zinc blende CdSe (F-43m) by PBEsol => bulk modulus 53 GPa; vs expt.: CdSe (wurtzite, P63mc): bulk modulus 53 GPa
SnGeBi4Te8 (Cm) by PBE+D3(BJ) => formation energy per atom -0.21 eV atom⁻¹